Calculated properties

Calculations on C8H6N2O2S4 (space group P-1) (at 1.5 GPa) with r2SCAN+D3(BJ) yield a volume of 11.2 Å³ per atom. Experimentally, C8H6N2O2S4 (P-1) at ambient pressure has a volume of 12.81 Å³/atom (298 K, diffraction). With Stillinger-Weber (force field), we obtain for Cd3Zn5Se4Te4 (space group R3m) a volume of 27.2 Å³ per atom. Calculations on alpha-AgSbS2 (space group C2/c) (started as C2) with GGA-PBEsol yield a volume of 22.1 Å³ per atom. As measured, AgSbS2 (C2/c) has a volume of 23.17 Å³/atom (diffraction). Calculations on Cu3SbSe4 (space group I-42m) (-1.5% biaxial strain in the (110) plane) with GGA-PBEsol yield a volume of 21.9 Å³ per atom. Experimentally, unstrained Cu3SbSe4 (I-42m) has a volume of 22.59 Å³/atom (diffraction). With HSE, we obtain for Pd2Au3In2 (space group C2/m) a volume of 17.7 Å³ per atom. Calculations on LaSc6InN8 (space group C2/m) with GGA-PBEsol yield a volume of 12.3 Å³ per atom. With r²SCAN, we obtain for Co3Ir (space group Immm) a volume of 12.2 Å³ per atom. With OFR2, we obtain for LaCoAs (space group I41md) a volume of 19.8 Å³ per atom. With LDA, we obtain for CuSbF6 (space group Fm-3m) a volume of 15.5 Å³ per atom. Calculations on Zn2Ge2AsP2Sb (space group P1) with PET-MAD-S 1.6 (machine-learned potential) yield a volume of 22.5 Å³ per atom. With r²SCAN, we obtain for In$_3$Au$_2$Co$_2$Sb$_3$ (space group No. 156) a volume of 21.0 Å³ per atom. Calculations on LN-type ZnSnO$_3$ (+0.75% equibiaxial strain in (11$\bar{2}$0)) with rigid-ion Morse (force field) yield a volume of 11.1 Å³ per atom. With PET-OMat-S (machine-learned potential), we obtain for CoPt3 (space group Pm-3m) (+0.5% uniaxial strain along [001]) a volume of 14.6 Å³ per atom. Experimentally, unstrained CoPt3 (Pm-3m) has a volume of 14.06 Å³/atom (diffraction). Calculations on Sc$_3$SiS$_2$ (space group No. 71) (+0.5% equibiaxial strain in (001)) with GGA-PBEsol yield a volume of 18.1 Å³ per atom. With MACE-MPA-0 (machine-learned potential), we obtain for ψ-Au$_3$In$_2$ (+1.6% equibiaxial strain in (10$\bar{1}$0)) a volume of 22.2 Å³ per atom. With GGA-PBEsol, we obtain for rhombohedral rubidium potassium gold arsenide (RbK₄AuAs₂) (space group R3̄m) a volume of 31.8 Å³ per atom. With r²SCAN, we obtain for Zr4RuGa (space group P4/mcc) a volume of 20.4 Å³ per atom. Calculations on YCl$_3$ (space group No. 59) with SevenNet-l3i5 (machine-learned potential) yield a volume of 33.4 Å³ per atom. Experimentally, YCl3 (C2/m) has a volume of 31.05 Å³/atom (diffraction). Calculations on Mn$_2$CSb (space group No. 194) with AM05 yield a volume of 12.5 Å³ per atom. With LDA, we obtain for Rh$_7$Co (space group No. 139) a volume of 12.9 Å³ per atom. Calculations on CdTiO$_3$ (space group No. 62) with r²SCAN yield a volume of 11.1 Å³ per atom. As measured, CdTiO3 (Pna21) has a volume of 11.03 Å³/atom (diffraction). With GGA-PBEsol, we obtain for Zr$_3$CrAl$_2$C$_2$ (space group No. 156) a volume of 15.5 Å³ per atom. With GGA-PBEsol, we obtain for Pt$_7$Cu (space group No. 225) a volume of 14.6 Å³ per atom. In the lab, it shows a volume of 14.77 Å³/atom (diffraction). Calculations on Sb2Se2Te (space group R-3m) with rVV10 yield a volume of 30.0 Å³ per atom. In experiments on Sb2Se2Te (R3m), the volume is 28.79 Å³/atom (diffraction).